Calculated properties

crystal & symmetry & system & experiment & functional & result \\
\hline
NY$_{3}$Zn (110) & Pm$\bar{3}$m & half a plane of Y termination above YZnN & - & r2SCAN meta-GGA & specific surface energy 1.2 J/m² \\
Ag$_{2}$Nb$_{4}$O$_{11}$ (01$\bar{1}$2) & R$\bar{3}$c & 0.5 O (out of AgO) termination above half a plane of NbO, AgO$_{0.5}$ (out of AgO) and O, from the bulk band edges & - & r2SCAN meta-GGA & IP 7.9 eV \\
Li3NbO4 & I-43m & - & volume = 9.30 Å³/atom (295 K, diffraction) & r2SCAN meta-GGA & average volume per atom 9 Å^3/atom \\
GaZn$_{5}$Zr$_{6}$ (001) & Immm & Zr$_{2}$ZnGa termination above Zr$_{2}$Zn$_{2}$ & - & r2SCAN meta-GGA & electron work function 4.3 eV \\